{"formula": "YSc5AlN7", "sg": "No. 160", "case": "uniaxially strained by -3% along [1-100]", "xc": "DFT-r2SCAN", "energy relative to the unstrained cell [meV/atom]": 12.06, "uniaxial stress, positive in tension [GPa]": -11.51}
{"formula": "TaRhNiMn", "sg": "No. 119", "xc": "MACE-MPA-0 (machine-learned potential)", "remark": "not the ground state", "energy of formation [eV/atom]": -0.3}
{"formula": "Zr3Zn", "sg": "No. 221", "xc": "DFT-r2SCAN", "remark": "without LO-TO splitting", "top optical phonon [cm-1]": 185}
{"formula": "Pd2AuZn6", "sg": "No. 189", "xc": "DFT-PBEsol", "volume [Å³/atom]": 14}
{"formula": "ZnSe", "sg": "No. 160", "xc": "HISS+SOC", "calculated smallest direct gap [eV]": 2.749, "lab value": "ZnSe (F-43m): band gap = 2.82 eV"}
{"formula": "FeCN2", "sg": "R-3m", "case": "on the lattice of MnCN2", "xc": "AM05", "density of states within about 0.4 eV of the Fermi level [states/eV per atom]": 0.657, "largest spin moment on one atom [μB]": 3.433}
{"formula": "LaCuBi2", "sg": "No. 129", "xc": "DFT-r2SCAN", "remark": "without LO-TO splitting", "top optical phonon [cm-1]": 139}
{"formula": "Mg3Y6Cu2Ni", "sg": "Cmmm", "xc": "DFT-HSE06", "calculated band gap [eV]": 0.0}
{"formula": "TiC", "sg": "No. 187", "xc": "LAK", "density of states within about 0.2 eV of the Fermi level [states/eV per atom]": 0.169, "mean Fermi velocity [10⁵ m/s]": 2.854}
{"formula": "MgCu2Ga", "sg": "No. 123", "xc": "SevenNet-l3i5 (machine-learned potential)", "remark": "doubtful: it relaxed to a cell whose proportions differ from the given one's by over 8%", "volume [Å³/atom]": 14}
{"formula": "BaSr2Bi2", "sg": "No. 164", "case": "using the BaSr2Sb2 cell parameters", "xc": "GLLB-SC", "calculated band gap [eV]": 1.0}
{"formula": "Cu3AlGa2O6", "sg": "No. 12", "xc": "DFT-PBEsol", "remark": "without LO-TO splitting", "top optical phonon [cm-1]": 721}
{"formula": "Mn2Nb5", "sg": "No. 166", "xc": "DFT-PBEsol", "lowest optical phonon at the zone centre (negative if imaginary) [cm⁻¹]": 143.5}
{"formula": "V2Pd8NiRu", "sg": "No. 12", "xc": "DFT-PBEsol", "lowest optical phonon at the zone centre (negative if imaginary) [cm⁻¹]": -58.42}
{"formula": "Au3InSb2", "sg": "No. 139", "xc": "PET-OMat-S (machine-learned potential)", "remark": "without LO-TO splitting", "top optical phonon [cm-1]": 136}
{"formula": "Cs2SiCl6", "sg": "No. 225", "xc": "MACE-MPA-0 (machine-learned potential)", "lowest optical phonon at the zone centre (negative if imaginary) [cm⁻¹]": 46.01}
{"formula": "C", "sg": "Fd-3m", "xc": "DFT-PBEsol", "static permittivity": 6, "lab value": "static permittivity = 5.5 (diamond, undoped)"}
{"formula": "HfZrB4", "sg": "P6/mmm", "xc": "PET-OMAD-S (machine-learned potential)", "elastic constant C44 [GPa]": 222.1, "Poisson's ratio (Hill average)": 0.146, "longitudinal speed of sound in a polycrystal [km/s]": 7.544, "transverse speed of sound in a polycrystal [km/s]": 4.857, "elastic Debye temperature [K]": 738.9}
{"formula": "SrBi2In2O7", "sg": "R32", "xc": "DFT-PBEsol", "energy of formation [eV/atom]": -1.5}
{"formula": "W2MoGeC4", "sg": "No. 156", "case": "using the W2MoSiC4 cell parameters", "xc": "DFT-PBEsol", "remark": "without LO-TO splitting", "top optical phonon [cm-1]": 771}
{"formula": "MgZn3O2S2", "sg": "No. 25", "xc": "DFT-HSE06", "highest zone-centre vibration of the computed cell [cm⁻¹]": 566.3}
{"formula": "Cd3Al3Sb3SO2", "sg": "Cm", "xc": "DFT-PBEsol", "volume [Å³/atom]": 24}
{"formula": "RuIn3", "sg": "P42/mnm", "case": "+3.6% shear strain between [001] and [110]", "xc": "PET-MAD-S 1.6 (machine-learned potential)", "lowest optical phonon at the zone centre (negative if imaginary) [cm⁻¹]": 57.92}
{"formula": "Al2In3Ga3N8", "sg": "No. 156", "xc": "DFT-r2SCAN", "volume [Å³/atom]": 13}